DFT results

## Ni3Fe (space group I4/mmm)
SevenNet-l3i5 (machine-learned potential) results
volume per atom: 11.0 Å3/atom
experiment: Ni3Fe (Pm-3m): volume = 11.14 Å³/atom (diffraction)

## HfSn3O8 (space group P-42m), under 4 GPa
DFT (PBEsol) results
volume per atom: 11.0 Å3/atom

## La8N4Te3Se3 (space group Pm)
MACE-MPA-0 (machine-learned potential) results
volume per atom: 27.3 Å3/atom

## Be4TeO7 (space group F-43m)
PET-OMat-S (machine-learned potential) results
volume per atom: 9.4 Å3/atom
experiment: volume = 9.06 Å³/atom (diffraction)

## ordered InGa0.5Al0.5S3 (space group Cm)
SevenNet-0 (machine-learned potential) results
volume per atom: 21.6 Å3/atom

## ordered In0.5Ga0.5P0.5As0.5 (space group R3m), under biaxial strain of +1.5% in the (0001) plane
PET-MAD-S 1.6 (machine-learned potential) results
volume per atom: 24.8 Å3/atom

## Au2BrF (space group I41md)
SevenNet-0+D3(BJ) (machine-learned potential) results
remark: doubtful: it relaxed to a cell whose proportions differ from the given one's by over 8%
volume per atom: 19.7 Å3/atom

## PtNiSi2 (space group Pmn21)
DFT (PBE) results
volume per atom: 13.9 Å3/atom

## AlBN2 (space group P3m1)
DFT (PBEsol) results
volume per atom: 8.2 Å3/atom

## ZrGeO4 (space group Cmmm)
DFT (PBEsol) results
volume per atom: 11.1 Å3/atom
experiment: ZrGeO4 (I41/a): volume = 10.41 Å³/atom (diffraction)

## LaAgO2 (space group R-3m), +2% uniaxial strain along [0001]
PET-OMAD-S (machine-learned potential) results
volume per atom: 19.1 Å3/atom

## cubic K2TeBr6 (space group Fm-3m)
MACE-MPA-0 (machine-learned potential) results
volume per atom: 37.0 Å3/atom
experiment: volume = 34.47 Å³/atom (diffraction)

## NbMo (space group Cmmm), -1.5% biaxial strain in the (100) plane
DFT (r2SCAN) results
volume per atom: 16.4 Å3/atom

## ordered MgSe0.25Te0.75 (space group P-4m2)
PBE+D3 results
volume per atom: 32.0 Å3/atom

## CsCl-type TiZn, atoms initially in the CsCl-type arrangement
DFT (r2SCAN) results
volume per atom: 15.2 Å3/atom

## ordered Zr0.5Ti0.5Pb (space group Pmma)
DFT (PBE) results
remark: doubtful
volume per atom: 23.3 Å3/atom

## VSi (space group Cmmm)
DFT (PBE) results
volume per atom: 13.0 Å3/atom

## W3MoS3Se5 (space group P3m1)
CHGNet 0.3.0+D3(BJ) (machine-learned potential) results
volume per atom: 18.9 Å3/atom

## Ti3NiSi4 (space group Pm), +0.5% uniaxial strain along [010]
MACE-MPA-0 (machine-learned potential) results
volume per atom: 14.0 Å3/atom

## ordered ZnS0.6Se0.2Te0.2 (space group Imm2)
Stillinger-Weber (force field) results
volume per atom: 22.3 Å3/atom

## VN (space group P4/nmm)
GFN1-xTB (tight binding) results
remark: doubtful
volume per atom: 8.3 Å3/atom
experiment: VN (Fm-3m): volume = 8.77 Å³/atom (diffraction)

## orthorhombic tridymite (SiO2) (space group C2221)
non-SCC DFTB (tight binding) results
volume per atom: 13.9 Å3/atom
experiment: volume = 15.08 Å³/atom (diffraction)

## Ag2LiScCl6 (space group Fm-3m), under 6 GPa
MACE-MPA-0 (machine-learned potential) results
volume per atom: 20.8 Å3/atom

## ordered Sn0.5Ge0.25Si0.25O2 (space group Pm), under biaxial strain of +3% in the (001) plane
SevenNet-l3i5 (machine-learned potential) results
volume per atom: 10.9 Å3/atom

## W2MoReS8 (space group P-6m2)
GFN1-xTB (tight binding) results
remark: doubtful: it relaxed to a cell whose proportions differ from the given one's by over 8%
volume per atom: 17.3 Å3/atom

## Pd (space group Fm-3m), -1% biaxial strain in the (110) plane
DFT (PBE) results
volume per atom: 15.3 Å3/atom
experiment: unstrained Pd (Fm-3m): volume = 14.71 Å³/atom (diffraction)

## WTaSe2Te2 (space group P3m1), under 2 GPa
rev-vdW-DF2 results
volume per atom: 22.7 Å3/atom

## ordered In0.75Ga0.25Te0.5Se0.5 (space group P3m1), under biaxial strain of -1.2% in the (0001) plane
r2SCAN+rVV10 results
volume per atom: 30.7 Å3/atom

## ordered Ge1.5Si1.5N4 (space group Cc), under biaxial strain of -1% in the (100) plane
PET-OMAD-S (machine-learned potential) results
volume per atom: 11.3 Å3/atom

## Ba3Hf3Al2P2 (space group P-4m2)
DFT (PBE) results
volume per atom: 35.1 Å3/atom

## ordered MgGe0.5Si0.5N2 (space group Pc)
DFT (PBEsol) results
volume per atom: 11.2 Å3/atom

## CdAl2Bi2 (space group Cmmm)
DFT (r2SCAN) results
volume per atom: 26.9 Å3/atom